DFT results

Crystal & Space group & Case & Theory & Remark & Result & expt. \\
\hline
trigonal Al2 As1 Ga1 N2 & #156 & - & r2SCAN & - & V/N 14 Å³ per atom & - \\
tetragonal Ag2 Se2 Sr1 & #139 & - & r2SCAN & - & heat of formation -1.0 eV per atom & - \\
monoclinic Au2 Cu1 Fr1 Te2 & #12 & - & PBEsol & - & electron effective mass 0.20 m0 & - \\
tetragonal Mg5 Pd1 & #123 & - & LDA & - & V/N 19 Å³ per atom & - \\
chalcopyrite cadmium germanium arsenide & - & - & LDA & without LO-TO splitting & ω_max(Γ) 264 cm⁻¹ & highest zone-centre phonon = 274 cm⁻¹ (at room temperature, by Raman scattering, on a slice of an ingot) \\
tetragonal Al4 Si1 & #87 & - & mBEEF & - & heat of formation 0.1 eV per atom & - \\
tetragonal Pb4 S1 Se3 & #123 & - & r2SCAN & - & computed electronic band gap 0.6 eV & - \\
hexagonal N1 V3 & #182 & fixed Fe3N cell & HSE06 & - & computed electronic band gap 0.0 eV & unstrained N1 V3 (phase not stated): band gap = 0 eV (metallic, no gap) \\
tetragonal Pt2 Sc1 Sr1 Zn1 & #119 & - & PBEsol & - & DOS within ~0.2 eV of E_F 0.497 states/eV per atom; G_H 29.26 GPa; Young's modulus E in the Hill approximation 79.54 GPa; elastic stiffness c11 111.2 GPa; elastic stiffness c12 76.67 GPa; elastic stiffness c13 82.30 GPa & - \\
tetragonal Fe1 Nb1 V2 & #123 & - & PBEsol & - & DOS within ~0.2 eV of E_F 0.893 states/eV per atom; mean magnitude of the group velocity on the Fermi surface 3.495 10⁵ m/s; spin polarization near the Fermi level 19.83 %; max. atomic spin moment m_s 0.948 Bohr magnetons & - \\
CO2 & P42/mnm & at 4 GPa & LDA & - & V/N 10 Å³ per atom & CO2 (Pa-3) at ambient pressure: volume = 14.82 Å³/atom (150 K, diffraction) \\
rhombohedral Ge5 S1 Se3 Te1 & #160 & - & LDA & doubtful: it relaxed to a cell whose proportions differ from the given one's by over 8% & harmonic mean of the directional hole effective masses 0.105 m0 & - \\